Computed values

cubic GaCr₃ [Pm-3n, No. 223] was studied in RPBE (remark: doubtful: it includes the strain energy of another functional's geometry), where its heat of formation equals 0.03 eV per atom. As measured, it has a formation enthalpy of -47.1 kJ/mol (give or take 0.019, by high-temperature direct synthesis calorimetry).
monoclinic Sn₄Ni₃(001) surface [C2/m, No. 12] (15.0 Å thick layer) was studied in DFT (PBE) (remark: doubtful: it includes the strain energy of another functional's geometry), where its surface energy γ equals 0.82 J/m^2.
GaB2N2As [Cm] was studied in PET-MAD-S 1.6+D3(BJ) (machine-learned potential) (remark: without LO-TO splitting), where its highest-frequency Γ mode without LO–TO splitting equals 900 cm^-1.
Within DFT (PBEsol), tetragonal Cr₂TiHf₅N₈ [I4/mmm, No. 139] is found to have a heat of formation of -1.60 eV per atom.
Fe3Ni2 [C2/m] was studied in DFT (PBE) (remark: doubtful: it includes the strain energy of another functional's geometry), where its heat of formation equals 0.01 eV per atom.
A sheet of hexagonal GaTe [P63/mmc] (3 layers) was studied in DFT-LDA, where its conduction band minimum below the vacuum level equals 4.39 eV.
Within DFT (PBEsol), monoclinic Al₂GeSiO₇(010) surface [Cm, No. 8] (3.9 Å thick layer) is found to have an ionization potential (IP) of 5.72 eV.
A 2D sheet of rhombohedral GeSb₂Te₄ [R3m, No. 160] (layer count 1) was studied in DFT-LDA (remark: doubtful), where its conduction band minimum below the vacuum level equals 4.36 eV.
Within PBE+D3(BJ), a neutral missing Re atom (v_{Re}) in trigonal ReMoS₃Se [P3m1, No. 156] (24-site supercell, all Δμ = 0 relative to the elemental phases) (remark: doubtful: the reference from which the result counts may be unsound) is found to have a formation energy E_f of 1.28 eV.
Within r2SCAN meta-GGA, B substituting for C (next to 4 Hf and 2 Ti) in Hf3TiC4 [Pm-3m] (1 in 16) is found to have a unit cell dimension a of 4.582 Å, an average distance from the dopant site to its 6 nearest neighbors of 2.326 Å and a relative change in volume per atom of 0.646 %.
A 2D sheet of TiZrHfSe₆ was studied in DFT (PBEsol), where its unit cell dimension a equals 6.307 Å and its separation of the outermost nuclei along the surface normal equals 3.140 Å.
The (11-20) surface of Ti4C3N [R-3m] (6.0 Å film) was studied in DFT (PBEsol), where its E_vac − EF equals 3.59 eV.
Within RPBE, tetragonal SnSi₂Ge₃(100) surface [I-4m2, No. 119] (H-passivated thin film, t = 8.1 Å) (remark: doubtful: it includes the strain energy of another functional's geometry) is found to have a surface formation energy with respect to the bulk and H₂ molecules of 0.143 J/m^2.
Within DFT (PBE), layered TiLiO₂ is found to have a calculated bandgap of 0.00 eV.
trigonal HfCu₂P₂(10-11) surface [P-3m1, No. 164] (8.6 Å thick layer) was studied in r2SCAN meta-GGA, where its N(E) within ~0.2 eV of EF equals 0.406 states/eV per atom.
Within DFT (PBE), monoclinic ZnHgSTe [Cm, No. 8] is found to have a V/N of 28.1 Å³/atom.
Within DFT (PBE), a neutral missing O atom (v_{O}) (site 1 of 3) in orthorhombic Ti₃ZrO₈ [C222, No. 21] (36 atoms/cell) is found to have an avg. 1NN radial relaxation around the defect (+ outward, − inward) of 0.257 Å and a displacement d_max of the most displaced host atom of 0.282 Å.
rhombohedral Cs₂O(11-20) surface [R-3m, No. 166] (6.4 Å thick layer) was studied in HSE06@PBE, where its conduction band minimum below the vacuum level equals 1.45 eV. In the lab, Cs2O (R-3m) shows an electron affinity of 0.6 eV (approximate).
Within r2SCAN+rVV10, rhombohedral VTiCN [R3m, No. 160] is found to have a N(E) within ~0.4 eV of EF of 0.427 states/eV per atom.
monoclinic CoGe [C2/m, No. 12] was studied in r2SCAN meta-GGA, where its N(E) within ~0.2 eV of EF equals 0.502 states/eV per atom.
Within DFT (PBEsol), the (010) surface of HfTiN2 [Pmmn] (6.6 Å film) is found to have an average distance from each atom to its closest neighbor of 2.109 Å, a slab thickness d between the centres of the outermost atoms of 4.521 Å and a minimum atomic pair distance r_min of 1.997 Å.
Within optB88-vdW, trigonal WSSe [P-3m1, No. 164] (remark: doubtful: it includes the strain energy of another functional's geometry) is found to have a heat of formation of -0.74 eV per atom.
trigonal Zn₃HgS₄ [P3m1, No. 156] was studied in DFT (PBEsol), where its unit cell dimension a equals 3.858 Å, its unit-cell parameter c equals 12.83 Å, its mass per unit volume equals 5.272 g/cm^3, its average distance from each atom to its closest neighbor equals 2.344 Å and its minimum atomic pair distance r_min equals 2.309 Å.
A sheet of MnBi2Se2Te2 [R-3m] (1 layer) was studied in DFT-LDA, where its maximum site-projected spin moment equals 4.173 Bohr magnetons.
The (11-20) surface of nickeline (NiAs) (5.5 Å thick layer) was studied in DFT (PBEsol), where its surface energy γ equals 1.28 J/m^2.
La substituting for Ce in ceria (CeO2) [Fm-3m] (25% La) was studied in AM05 (remark: doubtful: the moment doesn't fit the electron count, so bands are partly filled on this k-mesh), where its cell spin magnetic moment equals 0.808 Bohr magnetons and its maximum site-projected spin moment equals 0.105 Bohr magnetons.
Within r2SCAN meta-GGA, a neutral H interstitial in hcp Re [P63/mmc] (48-atom cell) is found to have a N(E) within ~0.4 eV of EF of 0.727 states/eV per atom.
orthorhombic MoW(010) surface [Cmmm, No. 65] (4.5 Å thick layer) was studied in DFT (PBEsol), where its calculated bandgap equals 0.00 eV.
A neutral missing Li atom (v_{Li}) in layered alpha-AlLiO₂ (28 atoms/cell) was studied in r2SCAN+D4, where its calculated largest gap near EF equals 7.502 eV and its calculated occupied-unoccupied gap equals 0.000 eV.
orthorhombic Bi₂Ca(001) surface [Cmcm, No. 63] (9.1 Å thick layer) was studied in revPBE+D3(BJ) (remark: doubtful: it includes the strain energy of another functional's geometry), where its surface energy γ equals 0.92 J/m^2.
Mg3SSe2 [I-4m2] was studied in DFT (PBEsol), where its unit cell dimension a equals 4.135 Å, its unit-cell parameter c equals 17.47 Å, its mass per unit volume equals 2.924 g/cm^3, its average distance from each atom to its closest neighbor equals 2.513 Å and its minimum atomic pair distance r_min equals 2.468 Å.
Within DFT (PBE), substitutional Cl on the S site (Cl_{S}) (next to 3 Cd and 1 Mn) in trigonal MnCd₂S₃ [P3m1, No. 156] (1 out of 12) (remark: not the ground state) is found to have a substitution energy of 0.59 eV.